DFT results

Si₂SnGe (Cc), ε_[001] = -2%, uniaxial by GFN1-xTB (tight binding) (remark: without LO-TO splitting) -> highest zone-center phonon frequency 487 cm-1
CdPbTeO₆ (P312) by MACE-MPA-0 (machine-learned potential) (remark: without LO-TO splitting) -> highest zone-center phonon frequency 626 cm-1
Ba₄PbO₅ (I4), under biaxial strain of +2% in the (001) plane by DFT-PBEsol (remark: without LO-TO splitting) -> highest zone-center phonon frequency 365 cm-1
SiS₂ (silicon disulfide) (Pna2₁), under biaxial strain of +1.5% in the (001) plane by HISS (remark: without LO-TO splitting) -> highest zone-center phonon frequency 597 cm-1; vs lab value: unstrained SiS2 (bulk chain structure of edge-sharing tetrahedra, Ibam): highest zone-centre phonon 630 cm⁻¹ (Raman)
HgCdSe2 (P3m1) by PET-OMAD-S (machine-learned potential) (remark: without LO-TO splitting) -> highest zone-center phonon frequency 185 cm-1
C2F6O3 (P-1), at 1.5 GPa by r2SCAN+D3(BJ) (remark: without LO-TO splitting) -> highest zone-center phonon frequency 1285 cm-1
AlB2 (P6/mmm), +2.4% uniaxial strain along [11-20], other dimensions held by SG4 (remark: doubtful; without LO-TO splitting) -> highest zone-center phonon frequency 965 cm-1; vs lab value: unstrained AlB2 (hexagonal AlB2-type, P6/mmm): highest zone-centre phonon 980 cm⁻¹ (Raman scattering)
NaBiS₂ (sodium bismuth sulfide) (R3̄m), keeping the CuBiS₂ lattice by r2SCAN+D4 (remark: without LO-TO splitting) -> highest zone-center phonon frequency 544 cm-1
LiRhSSe (R3m) by PET-MAD-S 1.6 (machine-learned potential) (remark: without LO-TO splitting) -> highest zone-center phonon frequency 297 cm-1
Sr₂Ga₂Al (Immm) by HSE12s (remark: without LO-TO splitting) -> highest zone-center phonon frequency 343 cm-1
BeCN₂ (I4̄m2) by DFT (LDA) (remark: without LO-TO splitting) -> highest zone-center phonon frequency 2193 cm-1
Cd3ZnTe3S (Pmm2), -2% uniaxial strain along [001] by DFT-PBEsol (remark: without LO-TO splitting) -> highest zone-center phonon frequency 260 cm-1
In5PAs4 (I-4) by PET-OMAD-S (machine-learned potential) (remark: without LO-TO splitting) -> highest zone-center phonon frequency 305 cm-1
IrCuIn₄ (P4/mmm) by DFT-HSE06 (remark: without LO-TO splitting) -> highest zone-center phonon frequency 172 cm-1
Li3Mg2BiO6 (C2/m) by MACE-MPA-0 (machine-learned potential) (remark: without LO-TO splitting) -> highest zone-center phonon frequency 566 cm-1
NbRh (P4/mmm), +1.2% shear, axes [100] and [001] by CHGNet 0.3.0 (machine-learned potential) (remark: without LO-TO splitting) -> highest zone-center phonon frequency 129 cm-1
ZrTaTi₂Si₄ (Pm) by PET-OMAD-S (machine-learned potential) (remark: without LO-TO splitting) -> highest zone-center phonon frequency 440 cm-1
Y₂PdAg (P4/mmm), ε_biax = +2% in the (110) plane, all other strains zero by DFT-HSE06 (remark: without LO-TO splitting) -> highest zone-center phonon frequency 154 cm-1
MoAu2 (C2/c) by MACE-MPA-0 (machine-learned potential) (remark: without LO-TO splitting) -> highest zone-center phonon frequency 169 cm-1
TiTaMnNi (F4̄3m) by DFT-r2SCAN (remark: without LO-TO splitting) -> highest zone-center phonon frequency 265 cm-1
LaNiGa₃ (I4mm) by MACE-MPA-0 (machine-learned potential) (remark: without LO-TO splitting) -> highest zone-center phonon frequency 227 cm-1
rhombohedral BiAlO₃ by DFT-r2SCAN (remark: without LO-TO splitting) -> highest zone-center phonon frequency 743 cm-1
NaAsCO (R3̄) by SevenNet-0 (machine-learned potential) (remark: without LO-TO splitting) -> highest zone-center phonon frequency 843 cm-1
CaSnTe₂ (P4/mmm) by DFT-PBEsol (remark: without LO-TO splitting) -> highest zone-center phonon frequency 172 cm-1